Simulation summary

compound	space group	system	functional	remark	result	experiment
Heusler UNi₂Sn	-	-	rSCAN	-	density of states within about 0.2 eV of the Fermi energy 1.040 states/eV per atom; average electron speed at the Fermi level 2.088 10⁵ m/s	-
Zr₂TaNbGe₂	Immm	-1.2% biaxial strain in the (001) plane	r2SCAN	-	unit cell dimension a 3.800 Å; unit-cell parameter b 3.845 Å; unit-cell edge length c 15.02 Å; density 9.100 g/cc; average nearest-neighbor distance ⟨d_NN⟩ 2.752 Å; min. Zr–1NN distance 2.781 Å	-
Co2AgCu	R-3m	spins parallel	r2SCAN	-	calculated bandgap energy 0.00 eV	-
Mn₅Rh	P4/mmm	-	PBEsol	-	lowest optical-branch frequency at the BZ center (negative for an imaginary mode) 124.5 cm-1	-
PdSn	Pnma	+0.75% uniaxial strain along [100]	vdW-DF2	-	density of states within about 0.2 eV of the Fermi energy 0.256 states/eV per atom	-
C7H6N4Te	P-1	-	r2SCAN+D3(BJ)	doubtful: the cell isn't fully relaxed	orientationally averaged effective hole mass (harmonic average) 2.735 mₑ	-
FeCoPt	P6₃/mmc	at 3 GPa	LDA	-	volume 11.9 A^3/atom	-
Pd₃Cd	P6₃/mmc	-	HISS	-	density of states within about 0.2 eV of the Fermi energy 0.336 states/eV per atom	-
BeHg₂SeTe₂	Imm2	-	HSE06	-	conduction-band effective mass 0.08 mₑ	-
GeSn₂Zn₃O₆	P4mm	-	rev-vdW-DF2	-	enthalpy of formation -1.26 eV per atom	-
TaCoNiTi	F-43m	-	PET-OMat-S (machine-learned potential)	-	polycrystalline longitudinal sound velocity 4.370 km s⁻¹; v_t (polycrystal) 1.248 km s⁻¹; θ_D from elastic constants 176.0 K	-
NiIr₂Cu₂₁	P2/m	-	r2SCAN+rVV10	-	density of states within about 0.4 eV of the Fermi energy 0.498 states/eV per atom	-
Co2Al2Pb	P-3m1	-	WC	-	calculated bandgap energy 0.00 eV	-
Co₂Ir₃NiAl₆	Pm	-	PET-OMat-S (machine-learned potential)	-	lowest optical-branch frequency at the BZ center (negative for an imaginary mode) 90.12 cm-1	-
C₂₈H₂₂O₂S₄	P2₁/c	at 1 GPa	rVV10	-	volume 9.9 A^3/atom	C28H22O2S4 (P21/c) at ambient pressure: volume 10.96 Å³/atom (173 K, diffraction)
CNH6F	R3m	-	DD-RSH-CAM	-	calculated direct gap E_g,dir 12.22 eV	-
HfNi₂Si₂	I4/mmm	+1% uniaxial strain along [110]	sX-LDA	-	density of states within about 0.2 eV of the Fermi energy 0.315 states/eV per atom	-
SiP₂O₇	P6₃/m	-2% biaxial strain in the (0001) plane	HSE06@PBE	-	calculated bandgap energy 8.27 eV	-
In₂Ga₅P₆Sb	R3m	-	AM05	doubtful: it includes the strain energy of another functional's geometry	enthalpy of formation -0.26 eV per atom	-
IrMn	P4/mmm	-	PBEsol	-	volume 12.7 A^3/atom	volume 13.53 Å³/atom (diffraction)
Sr₃CoNbO₇	Aea2	-	PBE+U	-	volume 13.9 A^3/atom	-
Pb₂TiBiSe₆	R3̄	-3% biaxial strain in the (0001) plane	r2SCAN	-	density of states within about 0.2 eV of the Fermi energy 0.432 states/eV per atom; energy difference ΔE with respect to the unstrained lattice 7.440 meV atom⁻¹; average of the two in-plane principal stresses (tension taken as positive) -1.379 GPa	-
Ba₂Y₂Si₂O	I4/mmm	-	rMS-RPBEl	-	enthalpy of formation -1.25 eV per atom	-
ordered SnS₀.₅Se₁.₅	Cm	-	LDA	doubtful: it includes the strain energy of another functional's geometry	enthalpy of formation -0.22 eV per atom	-